First-principles data

- delta-NbNi3: r2SCAN meta-GGA lattice constant a 4.215 Å, lattice constant b 5.065 Å, lattice constant c 4.511 Å, density 9.276 g/cm³, mean distance to the nearest neighbour 2.503 Å, shortest distance between two atoms 2.492 Å; vs experimental value: a = 4.26, b = 5.116, c = 4.565 Å (diffraction, on the paper's own axes)
- W2Mo3S4Se6 (Cm), sheet, 1 layer: rev-vdW-DF2 (remark: doubtful: it includes the strain energy of another functional's geometry) energy of formation -0.70 eV/atom
- orthorhombic Fe6In2SnPb3 (Imm2): r2SCAN meta-GGA (remark: not the ground state) Poisson's ratio (Hill average) 0.256, longitudinal speed of sound in a polycrystal 3.712 km/s, transverse speed of sound in a polycrystal 2.126 km/s, elastic Debye temperature 261.1 K
- monoclinic Y4BiAs2Se (P2/m), Y-site Ta (next to 3 As, 2 Bi and 1 Se), 1 in every 16 substituted: HSE06 hybrid DFT substitution energy 3.90 eV
- BaTeSe2 (P4mm), Y substituting for Ba, 1 in 8: MACE-MPA-0 (machine-learned potential) substitution energy 0.81 eV
- trigonal CoAuIn3 (P3m1), (11-20) surface plane, d_slab = 9.0 Å: BEEF-vdW density of states within about 0.2 eV of the Fermi level 0.560 states/eV per atom
- trigonal Hf3S4Te2 (P-3m1), neutral H interstitial, 36-atom supercell: r2SCAN+D3(BJ) largest shift of a host atom 0.154 Å
- tetragonal ScCrO4 (I41/amd), Cr-site vanadium, 1 in every 6 substituted: DFT-LDA density of states within about 0.4 eV of the Fermi level 0.357 states/eV per atom, spin polarisation near the Fermi level 80.63 %, net spin moment of the cell 4.749 μB, largest spin moment on one atom 0.819 μB
- hexagonal CaInGe (P63/mmc), neutral missing Ca atom (next to 6 Ge), 36-atom supercell: DFT-LDA density of states within about 0.4 eV of the Fermi level 0.196 states/eV per atom
- ScGaN2 (Cm), (010) surface, 5.1 Å film: DFT (PBEsol) ionization energy 4.37 eV
- rhombohedral BeTe (R-3m), Te-site Se, 1 in every 26 substituted: HSE06+D3(BJ) calculated widest gap near the Fermi level 2.542 eV, calculated gap between filled and empty levels 2.542 eV; vs experimental value: undoped BeTe (F-43m): band gap 2.8 eV
- triclinic FeGe3 (P-1): DFT (PBEsol) (remark: without LO-TO splitting) top optical phonon 305 cm-1
- orthorhombic CsK2Au2 (Cmc21): PET-MAD-S 1.6 (machine-learned potential) energy of formation -0.25 eV/atom
- trigonal HfZr2MoN4 (P3m1), neutral missing Hf atom, 32-atom supercell: r2SCAN meta-GGA density of states within about 0.4 eV of the Fermi level 0.412 states/eV per atom
- orthorhombic Ta2W2MoSi10 (Fmm2), neutral Mo-on-Ta antisite (site 1 of 2), 45-atom supercell: DFT (PBEsol) density of states within about 0.4 eV of the Fermi level 0.229 states/eV per atom
- tetragonal ZrTa2Nb3 (P4/mmm), (110) surface plane, d_slab = 4.7 Å: AM05 (remark: doubtful: it includes the strain energy of another functional's geometry) surface energy 2.33 J/m2
- trigonal Nd2O2S (P-3m1), (10-11) surface plane, d_slab = 6.0 Å: DFT (PBEsol) mean distance to the nearest neighbour 2.278 Å, distance between the film's outermost nuclei 4.733 Å, shortest distance between two atoms 2.112 Å
- orthorhombic Cu2O3 (Fdd2), (110) surface plane, d_slab = 3.7 Å: DFT (PBEsol) surface energy 1.54 J/m2
- USn3 (Pm-3m), (111) surface, 7.9 Å film: DFT-LDA (remark: not the ground state; doubtful) density of states within about 0.2 eV of the Fermi level 2.509 states/eV per atom
- Hf2ZrTiN4 (P4/mmm), C substituting for N (next to 4 Hf and 2 Zr), 1 in 16: r2SCAN+rVV10 substitution energy 1.53 eV
- cubic HfTa (Pm-3m): HISS volume 20.3 Å³/atom
- trigonal Ru3RhPt2 (P3m1): r2SCAN meta-GGA density of states within about 0.2 eV of the Fermi level 1.037 states/eV per atom
- tetragonal YFe4Sn6 (I-42m): r2SCAN meta-GGA energy of formation -0.02 eV/atom
- tetragonal TiPtAu (P4/nmm), (101) surface plane, d_slab = 9.3 Å: DFT (PBEsol) work function 5.02 eV
- Co2FeSi (Fm-3m), Rh substituting for Co, 1 in 16: DFT (PBEsol) lattice constant a 5.573 Å, mean distance from the doped site to its 8 nearest neighbours 2.479 Å, change in volume per atom 1.255 %
- LuScNb2O8 (P2): SevenNet-0 (machine-learned potential) energy of formation -3.10 eV/atom
- Nb5Mo4Al (P4/mmm): MACE-MPA-0 (machine-learned potential) energy of formation -0.13 eV/atom
- Ruddlesden-Popper Sr2TiO4 (I4/mmm), O-site As (next to 1 Ti), 1 in every 20 substituted: r2SCAN meta-GGA net spin moment of the cell 1 μB, largest spin moment on one atom 0.450 μB
- orthorhombic La2Au4Ag3 (Fmmm), (001) surface plane, d_slab = 7.2 Å: HSE12 (remark: doubtful) work function 3.66 eV
- orthorhombic MgB4 (Pnma), Mg-site Ag, 1 in every 8 substituted: DFT-LDA (remark: doubtful: it includes the strain energy of another functional's geometry) substitution energy 2.12 eV
- tetragonal La2Ni4AlP3 (P-4m2), Al-site Hg, 1 in every 4 substituted: r2SCAN meta-GGA substitution energy 1.63 eV
- trigonal Ta10Ge7 (P-31m): PET-MAD-S 1.6 (machine-learned potential) lowest optical phonon at the zone centre (negative if imaginary) 71.62 cm⁻¹